Calculated properties

## YSc2CuAl3Ge2 (Amm2)
v2-sregTM results
density of states within about 0.2 eV of the Fermi energy: 0.472 states/eV per atom

## orthorhombic Mg6CdZnO8 (Cmmm, orthorhombic), V_{O}[0] center (next to 5 Mg and 1 Zn), 32-site supercell
r²SCAN results
average outward displacement of the defect's nearest neighbors: -0.039 Å
largest atomic shift in the host crystal: 0.568 Å

## B4CO4 (I-4), (110) surface, 12.1 Å film
HSE06 results
computed smallest direct gap: 6.383 eV

## cubic PdAsS (P213, cubic)
MACE-MPA-0 (machine-learned potential) results
atomic volume: 18.0 Å³ per atom
experiment: volume = 17.56 Å³/atom (diffraction)

## orthorhombic strontium lutetium oxide (SrLu2O4) (Cmcm, orthorhombic), In_{Sr} center, sublattice concentration 1/4
mBEEF results
remark: doubtful: it includes the strain energy of another functional's geometry
ΔE_sub: 4.86 eV

## trigonal Pd2TlSe3 (P-3m1, trigonal), Al_{Tl} center, 25% Al doping
HSE06 results
computed HOMO-LUMO energy gap ΔE_HL: 0.000 eV

## tetragonal CsAgC2 (P42/mmc, tetragonal), O_{i}[0] center, 32-site supercell
HSE06 results
computed maximum bandgap in the neighbourhood of the Fermi energy: 3.273 eV
computed HOMO-LUMO energy gap ΔE_HL: 3.273 eV

## orthorhombic vanadium oxydibromide (VOBr2) (Immm, orthorhombic), nanosheet, 3-layer stack
r2SCAN+D3(BJ) results
magnetization M: 0.25 Bohr magnetons per atom

## monoclinic Hf4NbCN4 (Cm, monoclinic), V_{N}[0] center (site 4 of 4), supercell size: 30 atoms, reference: pure elements
MS-PBEl results
remark: doubtful: it includes the strain energy of another functional's geometry
E_f: 3.05 eV

## Ta10CoIr (C2/m)
SevenNet-l3i5 (machine-learned potential) results
atomic volume: 17.4 Å³ per atom

## trigonal SrPtTeO6 (P312, trigonal), Sr_{i}[0] center, supercell size: 27 atoms, reference: pure elements
HSE06 results
E_f: -1.63 eV

## ScMnRh2 (P4/mmm), Pt substituting for Rh, 1 in 16
r2SCAN+rVV10 results
ΔE_sub: -0.68 eV

## cubic Ti4Ni5Ag3Al4 (P-43m, cubic)
HSE06 results
atomic volume: 14.0 Å³ per atom

## tetragonal BaMnCoP2 (I-4m2, tetragonal), (100) slab, 3.8 Å slab
HSE06 results
remark: doubtful: it includes the strain energy of another functional's geometry
γ_surf: 0.19 J m⁻²

## trigonal Y3ZnGa2 (P-3m1, trigonal), (10-10) slab, 8.6 Å slab
PBEsol results
density of states within about 0.2 eV of the Fermi energy: 0.708 states/eV per atom

## Y8CoAgAu (Cm)
PET-OMat-S (machine-learned potential) results
v_t (polycrystal): 1.770 km/s
Debye temperature Θ_D from the average sound velocity: 198.0 K

## Pd4Au5, (001)-oriented film, ~12 Å thick ({100} of the parent cubic lattice), outermost Au replaced by Zn
HSE06 results
remark: doubtful
workfunction: 4.66 eV

## trigonal Ca3In4Ge2 (P31m, trigonal), Pb_{In} center (12-fold site), sublattice concentration 1/12
r2SCAN+rVV10 results
ΔE_sub: 0.42 eV

## trigonal Ta2V2CN3 (P3m1, trigonal), (11-20) slab, 7.8 Å slab
r²SCAN results
density of states within about 0.2 eV of the Fermi energy: 0.539 states/eV per atom

## 2H-YCuO2, Li_{Cu} center, sublattice concentration 1/8
DD-PBE0 results
computed maximum bandgap in the neighbourhood of the Fermi energy: 4.334 eV
computed HOMO-LUMO energy gap ΔE_HL: 4.334 eV
experiment: undoped YCuO2 (phase not stated): optical gap = 3.5 eV

## tetragonal Sn2TiO4 (P42/mbc, tetragonal), As_{Sn} center, sublattice concentration 1/8
LDA results
remark: doubtful
total spin moment per cell: 0.434 Bohr magnetons
maximum site-projected spin moment: 0.100 Bohr magnetons

## tetragonal TaVPd6 (P4/mmm, tetragonal), Zr_{Ta} center, sublattice concentration 1/4
PBEsol results
remark: doubtful: the average over energy may be far from the value at the Fermi level itself, and can even change the other way
spin polarisation of the electronic states near the Fermi level: 82.42 %

## orthorhombic Sr2Au3Ga4Bi (C222, orthorhombic), Cd_{Au} center (5-fold site), sublattice concentration 1/9
MS-PBEl results
density of states within about 0.4 eV of the Fermi energy: 0.362 states/eV per atom

## double perovskite Ca2FeOsO6, Ca_{Fe}[0] center, 40-site supercell
HSE06 results
computed maximum bandgap in the neighbourhood of the Fermi energy: 0.341 eV
computed HOMO-LUMO energy gap ΔE_HL: 0.341 eV
total spin moment per cell: 26 Bohr magnetons
maximum site-projected spin moment: 4.179 Bohr magnetons
experiment: undoped Ca2FeOsO6 (P21/c): band gap = 1.2 eV

## ScPdNiGa (F-43m), (110) surface, 10.9 Å film
HSE06 results
workfunction: 3.91 eV

## triclinic Y6NiBr10 (P-1, triclinic), (001) slab, 8.3 Å slab
LDA results
remark: doubtful: it includes the strain energy of another functional's geometry
γ_surf: 0.15 J m⁻²

## rhombohedral LaRhPd2Al4 (R-3m, rhombohedral), V_{La}[0] center, 32-site supercell
r²SCAN results
average outward displacement of the defect's nearest neighbors: -0.127 Å
largest atomic shift in the host crystal: 0.135 Å

## triclinic In2AlAs2Sb (P1, triclinic), V_{In}[0] center (site 2 of 4), 24-site supercell
HSE06 results
computed HOMO-LUMO energy gap ΔE_HL: 0.000 eV

## hexagonal YPt2Ni3 (P6/mmm, hexagonal)
PBEsol results
density of states within about 0.4 eV of the Fermi energy: 1.031 states/eV per atom
spin polarisation of the electronic states near the Fermi level: -14.85 %
Voigt–Reuss–Hill shear modulus: 82.32 GPa
Young's modulus (Voigt–Reuss–Hill average): 215.1 GPa
maximum site-projected spin moment: 0.290 Bohr magnetons
VRH Poisson's ratio: 0.306

## CaPd4In2, (100)-oriented film, about 8 Å thick, orientation given in the ordered crystal's axes, with gallium in place of the outermost indium
LDA results
remark: doubtful
density of states within about 0.2 eV of the Fermi energy: 0.478 states/eV per atom

## rhombohedral Ba2PtPdGa6 (R-3m, rhombohedral), Hg_{Ga} center, sublattice concentration 1/18
r²SCAN results
ΔE_sub: 0.39 eV

## tetragonal NiPd3Si4 (I4mm, tetragonal)
SevenNet-0 (machine-learned potential) results
remark: doubtful
ΔE_mix vs. Pmmn NiSi and Pmmn PdSi: 27.71 meV atom⁻¹